DFT results

Q: What does PET-OMAD-S (machine-learned potential) give for 3R-calcium digermanide?
A: The isotropic shear modulus μ (Hill approximation) is 38.76 GPa, the VRH-averaged elastic modulus E is 93.25 GPa, the elastic constant C$_{11}$ is 101.4 GPa, the elastic constant C$_{12}$ is 27.48 GPa, the elastic constant C$_{13}$ is 25.60 GPa and the elastic constant C$_{33}$ is 111.1 GPa.

Q: What does LDA give for Li2InGaTe4 (space group I-4)?
A: The polycrystalline P-wave velocity is 3.079 km s⁻¹, the transverse elastic wave velocity in the polycrystal is 1.565 km s⁻¹ and the θ$_{D}$ from elastic constants is 168.7 K.

Q: What does PET-OMat-S (machine-learned potential) give for nickel monoaluminide (space group P4/mmm) (on the lattice of NiCu) (remark: without LO-TO splitting)?
A: The maximum zone-center phonon frequency (no LO-TO splitting) is 344 cm-1.

Task: estimate the PBEsol result for SrZn$_{2}$Sb$_{2}$ (space group P$\bar{3}$m1) (+4.5% biaxial strain in the (0001) plane, other dimensions held) (remark: doubtful).
Answer: DOS within ~0.2 eV of E$_{F}$ 0.073 states/eV per atom

When ZnAl2O4 (Fd-3m) at ambient pressure is measured, the volume is 9.44 Å³/atom (diffraction).
Q: What does PBEsol give for ZnAl2O4 spinel (space group Fd-3m) (at 12 GPa)?
A: The V/N is 9.0 Å³ per atom.

Task: estimate the r2SCAN result for LiO$_{3}$Br (space group R3m).
Answer: electron effective mass m* 0.80 mₑ

Experimentally, AgI (P63mc) at ambient pressure has a band gap of 2.8 eV.
Task: estimate the PBE0 result for β-silver iodide (space group P6$_{3}$mc) (at 2 GPa).
Answer: calculated band gap 2.72 eV

Task: estimate the HSE06 result for ordered Mg$_{0.75}$Zn$_{0.25}$O (space group P4/mmm) (-1.6% biaxial strain in the (001) plane).
Answer: calculated direct band gap 5.426 eV

Task: estimate the PBEsol result for AlBN$_{2}$ (space group P3m1) (+2.4% biaxial strain in the (10-10) plane).
Answer: K$_{0}$ 217 GPa

Q: What does rVV10 give for RuPtAgAl (space group F-43m) (remark: without LO-TO splitting)?
A: The maximum zone-center phonon frequency (no LO-TO splitting) is 232 cm-1.

In the lab, unstrained ZnS (2H, P63mc) shows a band gap of 3.91 eV (2 K, gap at Gamma).
Q: What does HSE06@PBE give for wurtzite zinc sulphide (space group P6$_{3}$mc) (-3% biaxial strain in the (11-20) plane)?
A: The calculated band gap is 3.59 eV.

Q: What does GLLB-SC give for ordered Ga$_{0.5}$Al$_{0.5}$N (space group R3m) (at 1.5 GPa)?
A: The direction-averaged hole mass m$_{h}$ (harmonic mean) is 0.573 mₑ.

Q: What does PBEsol give for HfWRuC (space group P$\bar{6}$m2)?
A: The DOS within ~0.2 eV of E$_{F}$ is 0.479 states/eV per atom, the isotropic shear modulus μ (Hill approximation) is 119.3 GPa, the VRH-averaged elastic modulus E is 311.3 GPa, the elastic constant C$_{11}$ is 433.5 GPa, the elastic constant C$_{12}$ is 171.0 GPa and the elastic constant C$_{13}$ is 168.1 GPa.

Q: What does r2SCAN give for Ti2NbCN2 (space group I4/mmm) (on the lattice of Ti2HfCN2)?
A: The DOS within ~0.2 eV of E$_{F}$ is 0.366 states/eV per atom, the intraband plasma frequency ω$_{p}$ (isotropic average) is 6.261 eV, the basal-plane Drude plasma energy ħω_p is 7.047 eV, the Drude plasma energy ħω_p along the c axis is 4.276 eV, the ⟨ρλ⟩ (orientational average) is 8.480 10⁻¹⁶ Ω m² and the basal-plane resistivity scaling figure of merit (ρ$_{0λ}$) is 6.805 10⁻¹⁶ Ω m².

Experimentally, unstrained TiN (Fm-3m) has a plasma energy of 7 eV.
Task: estimate the RPBE result for titanium nitride (on the lattice of HfN).
Answer: DOS within ~0.2 eV of E$_{F}$ 0.595 states/eV per atom, avg. Fermi velocity v$_{F}$ 5.371 10⁵ m/s, intraband plasma frequency ω$_{p}$ (isotropic average) 6.264 eV and ⟨ρλ⟩ (orientational average) 6.964 10⁻¹⁶ Ω m²

Task: estimate the r2SCAN result for wurtzite SiGe (space group P63mc) (+1.2% biaxial strain in the (0001) plane).
Answer: total energy per atom referenced to zero strain 3.858 meV/atom and avg. in-plane stress (+ = tension) 2.500 GPa